DFT results

| crystal | symmetry | system | functional | remark | result | experimental value |
|---|---|---|---|---|---|---|
| monoclinic BeCaO4 | P2_1/c, no. 14 | - | r²SCAN+D4 | - | cell volume per atom 9.3 Å³ per atom | - |
| AgGaSn2O6 | R3 | - | SevenNet-0 (machine-learned potential) | - | cell volume per atom 12.3 Å³ per atom | - |
| L12 PtNi3 | Pm-3m | at 6 GPa | PBE | doubtful | avg. Fermi velocity v_F 2.307 10⁵ m/s | - |
| tetragonal Hf2GeSiTe2 | P-4m2, no. 115 | biaxially strained by +2% in the (001) plane | PET-MAD-S 1.6 (machine-learned potential) | doubtful: it relaxed to a cell whose proportions differ from the given one's by over 8% | elastic strain energy 9.647 meV atom⁻¹; mean in-plane stress σ_∥ (positive = tensile) 3.279 GPa | - |
| orthorhombic AlCu2Pt | Cmmm, no. 65 | lattice parameters set to NiCu2Al values | vdW-DF-cx | - | electronic DOS in a window of about ±0.2 eV centered on the Fermi energy 0.349 states/eV per atom; avg. Fermi velocity v_F 7.135 10⁵ m/s | - |
| h-BN | P63/mmc | - | LDA (VWN) | - | electron effective mass 0.51 m_e | - |
| orthorhombic Sn2Ag3Au3 | Pmm2, no. 25 | - | PBEsol | - | cell volume per atom 18.8 Å³ per atom | - |
| monoclinic TiHfCl8 | P2, no. 3 | - | SevenNet-l3i5+D3(BJ) (machine-learned potential) | - | lowest Γ-point phonon frequency excluding acoustic modes (imaginary reported as negative) 43.98 cm^-1 | - |
| W2SSe3 | - | sheet, +3% uniaxial strain in its plane, at right angles to a shortest lattice vector, other dimensions held | PBEsol | doubtful | EA 3.74 eV | - |
| monoclinic scandium aluminate (ScAlO3) | Cm, no. 8 | - | MACE-MPA-0+D3(BJ) (machine-learned potential) | - | cell volume per atom 10.5 Å³ per atom | ScAlO3 (Pnma): volume 9.30 Å³/atom (diffraction) |
| low cristobalite (silica) | - | external pressure of 2.5 GPa | Tersoff (force field) | - | cell volume per atom 14.5 Å³ per atom | SiO2 (P41212) at ambient pressure: volume 14.36 Å³/atom (301 K, diffraction) |
| AlSc2N3 | Immm | +1% uniaxial strain along [001], other dimensions held | PBE | - | elastic strain energy 1.354 meV atom⁻¹; uniaxial normal stress (compression negative) 4.326 GPa | - |